First-principles data

According to BLYP, SrIn2As2 (P63/mmc, hexagonal) has a V/N of 31.2 Å3/atom.

At the DFT (r2SCAN) level, CsVO3 (Pbcm, orthorhombic) shows a cohesion energy of 5.33 eV/atom.

Measurements on NiCr2O4 (Fd-3m) find a volume of 10.24 Å³/atom (302 K, diffraction). At the B3LYP level, NiCr2O4 (Fd-3m, cubic) shows a V/N of 10.5 Å3/atom.

According to DFT (LDA), sulvanite Cu3NbS4 (P-43m) has a theoretical smallest direct band-gap energy Eg,dir of 2.09 eV.